DFT results

rutile SnO₂ (+1% [100] uniaxial strain) was studied in MACE-MPA-0 (machine-learned potential), where its volume equals 12.6 Å³/atom. Measurements on unstrained SnO2 (P42/mnm) find a volume of 11.92 Å³/atom (diffraction).

Within GGA-PBEsol, alpha-Bi₂Mg₃ (P-3m1) is found to have a density of 5.920 g/cm³, a mean distance to the nearest neighbour of 2.957 Å, a lattice constant a of 4.658 Å, a lattice constant c of 7.328 Å and a mean distance from the Bi site to its 7 nearest neighbours of 3.019 Å. Experiment gives Bi2Mg3 (P-3m1) a density of 5.95 g/cm³ and a = 4.666, c = 7.401 Å (D5_2 (La2O3 type)).

AlInSc₂O₆ (R3) ((0001) in-plane biaxial strain of -1%) was studied in mBJ (remark: doubtful), where its hole mass (harmonic mean over directions) equals 2.263 m_e.

Al₄Ir₁₅ (P4/mmm) was studied in GGA-PBEsol, where its volume equals 14.4 Å³/atom.